First-principles data

DFT (PBEsol) run on cesium lead iodide in Cmcm finished: volume = 44 A^3/atom; vs observed: CsPbI3 (Pnma): volume 44.39 Å³/atom (293 K, diffraction)
r²SCAN+D3(BJ) run on Pt3NbS8 in P-3m1, under biaxial strain of +1.2% in the (0001) plane finished: volume = 19 A^3/atom
r²SCAN+D3(BJ) run on Bi2Se2Te in R3m, under biaxial strain of +3% in the (0001) plane finished: volume = 32 A^3/atom; vs observed: unstrained Bi2Se2Te (R-3m): volume 29.43 Å³/atom (diffraction)
MACE-MPA-0 (machine-learned potential) run on Pd5VTe in P4/mmm finished: volume = 17 A^3/atom
PET-OMat-S+D3(BJ) (machine-learned potential) run on K2SnF6 in P-31m finished: volume = 18 A^3/atom
PET-OMat-S (machine-learned potential) run on Ga6InAs3Sb4 in R3m finished: volume = 28 A^3/atom
r2SCAN meta-GGA run on Y2TiMoCSi2 in P1 finished: volume = 18 A^3/atom
DFT (PBEsol) run on NiCoCe2N in P4/mmm finished: volume = 17 A^3/atom
DFT (PBEsol) run on GaFe5 in C2/m, FM ordering finished: volume = 12 A^3/atom
rSCAN run on ZnLi2Si in F-43m finished: volume = 14 A^3/atom; vs observed: ZnLi2Si (P-3m1): volume 16.06 Å³/atom (diffraction)
PET-MAD-S 1.6 (machine-learned potential) run on lead metastannate in R-3 (remark: doubtful: it relaxed to a cell whose proportions differ from the given one's by over 8%) finished: volume = 17 A^3/atom; vs observed: PbSnO3 (Fd-3m): volume 15.39 Å³/atom (diffraction)
r²SCANh run on Mg4Sn3S7 in Imm2, at 1.5 GPa finished: volume = 20 A^3/atom
DFT (PBEsol) run on Sc3AuO6 in P-1 finished: volume = 11 A^3/atom
DFT (PBEsol) run on Co6TiGe6 in P6/mmm, -2.25% uniaxial deformation along [0001] finished: volume = 12 A^3/atom
DFT (PBEsol) run on ReMnNd2Ge2 in P-4m2 finished: volume = 20 A^3/atom
DFT (PBEsol) run on Cs2IrF6 in Fm-3m, +2% biaxial strain in the (111) plane finished: volume = 21 A^3/atom; vs observed: unstrained Cs2IrF6 (P-3m1): volume 18.78 Å³/atom (296 K, diffraction)
r2SCAN meta-GGA run on In2Cu2AgAu in P3m1 finished: volume = 17 A^3/atom
HSE06 hybrid DFT run on YbAsO4 in I41/amd, -1.5% uniaxial strain along [001] finished: volume = 12 A^3/atom; vs observed: unstrained YbAsO4 (I41/amd): volume 12.64 Å³/atom (293 K, diffraction)
OFR2 run on MgY2Ag in P4/mmm finished: volume = 25 A^3/atom
r2SCAN meta-GGA run on PdPtSi2 in P21/m, under biaxial strain of -3% in the (100) plane finished: volume = 15 A^3/atom
r²SCAN+rVV10 run on Ge8SiC7 in P3m1, under biaxial strain of -0.8% in the (0001) plane finished: volume = 13 A^3/atom
r²SCAN+D3(BJ) run on TlOBr in Pmmn finished: volume = 23 A^3/atom
WC run on MoO3 in P-421m finished: volume = 14 A^3/atom; vs observed: MoO3 (Pnma): volume 12.69 Å³/atom (diffraction)
DFT (PBEsol) run on Gd3MgO in R-3m finished: volume = 22 A^3/atom
r2SCAN meta-GGA run on Sc6As4SeS in C2 finished: volume = 20 A^3/atom
SevenNet-l3i5 (machine-learned potential) run on YGe3 in Cmcm, pressure: 2 GPa finished: volume = 20 A^3/atom
rVV10 run on C2F3N in P21/c, at 1.5 GPa (remark: doubtful: the cell isn't fully relaxed) finished: volume = 13 A^3/atom
PET-MAD-S 1.6 (machine-learned potential) run on Au4Pd3Hf2 in C2/m, +0.8% uniaxial deformation along [010] finished: volume = 17 A^3/atom
DFT (PBEsol) run on TiNbSn2As2 in P4mm finished: volume = 19 A^3/atom
r2SCAN meta-GGA run on strontium pyrotantalate in Cmc21, +1.5% uniaxial deformation along [010] finished: volume = 14 A^3/atom; vs observed: unstrained Sr2Ta2O7 (Cmc21): volume 13.84 Å³/atom (diffraction)
MACE-MPA-0+D3(BJ) (machine-learned potential) run on PbZrSr2O6 in Pmma finished: volume = 15 A^3/atom
r2SCAN meta-GGA run on Os7W6 in R-3m finished: volume = 15 A^3/atom